Crystal, Symmetry, Case, Method, Remark, Result, lab value
cubic Sr2GaNbO6, Fm-3m, -, DD-r2SCANH+SOC, -, calculated Eg^dir 5.721 eV, "Sr2GaNbO6 (I4/m): band gap 3.8 eV (powder, diffuse reflectance)"
half-Heusler TiNiSn, F-43m, -, HSE, -, calculated Eg^dir 1.558 eV, -
FrBe2BO3F2, R32, -, DD-r2SCANH, -, calculated Eg^dir 9.972 eV, -
trigonal PbHgSnS3, P3m1, -, r²SCAN, doubtful: the gap is so narrow that the bands may be crossed or inverted, calculated Eg^dir 0.663 eV, -
rhombohedral ordered Cs1.5Na1.5P, R-3m, -, SCAN0, -, calculated Eg^dir 1.816 eV, -
monoclinic ordered InGa0.5Al0.5Sb0.5As2.5, Cm, "+4.5% [001] uniaxial strain, lateral dimensions fixed", AM05, -, calculated Eg^dir 0.642 eV, -
hexagonal BaNiO3, P6_3mc, -, r2SCANh, -, calculated Eg^dir 2.755 eV, -
tetragonal Ga2AlP2As, I-4m2, pressure: 3 GPa, SCAN, -, calculated Eg^dir 1.861 eV, -
trigonal NaYSe2, P-3m1, -, DD-PBE0, -, calculated Eg^dir 3.665 eV, -
enargite (Cu3AsS4), -, biaxially strained by +1% in the (100) plane, HSE12s, -, calculated Eg^dir 1.655 eV; strain energy 1.503 meV per atom; average in-plane stress (tensile positive) 1.280 GPa, unstrained Cu3AsS4 (Pmn21): smallest direct gap 1.44 eV (optical and photocurrent spectra)
monoclinic LiVO3, Cm, -, r²SCAN, -, calculated Eg^dir 3.295 eV, "LiVO3 (C2/c): band gap 3.1 eV (powder, 295 K, diffuse reflectance)"
rhombohedral Be3CdZn3Te7, R3m, -, HISS, -, calculated Eg^dir 2.628 eV, -
SiSe2, I-42d, +3.6% biaxial strain in the (001) plane, HSE03, -, calculated Eg^dir 3.371 eV, -
Sn3GeO8, Cmmm, -, HISS+SOC, -, calculated Eg^dir 4.422 eV, -
InGa2PSb2, Cm, -, HSE, -, calculated Eg^dir 0.457 eV, -
tetragonal Ba3Sc2Cu2O5S2, I4/mmm, -1.5% strain applied along the [001] axis, r2SCAN50, -, calculated Eg^dir 5.898 eV, "unstrained Ba3Sc2Cu2O5S2 (I4/mmm): band gap 3.27 eV (powder, diffuse reflectance)"
Ca2NH, P-3m1, -, mTASK, -, calculated Eg^dir 4.152 eV, -
tetragonal ordered Mg0.4Hg0.2Zn0.4Se, I-4m2, -, HISS+SOC, -, calculated Eg^dir 2.148 eV, -
monoclinic ordered Ba0.5Ca0.5Ag2S2, C2/m, -, SCAN, -, calculated Eg^dir 1.048 eV, -
orthorhombic ordered Ge0.5Si0.5O2, Cmmm, -, TASK, -, calculated Eg^dir 5.057 eV, -
monoclinic KRbIn2As2O, Cm, -, HSE, -, calculated Eg^dir 1.467 eV, -
orthorhombic Cd2Al2O5, Ima2, -, HSE, -, calculated Eg^dir 2.530 eV; directional harmonic mean hole mass ⟨1/mh*⟩⁻¹ 1.970 m_0, -
orthorhombic InSnF5, Immm, biaxially strained by -0.75% in the (001) plane, WC, -, calculated Eg^dir 2.953 eV, -
2H delafossite AgAlO2, -, biaxially strained by +2% in the (0001) plane, HSE, -, calculated Eg^dir 4.203 eV, -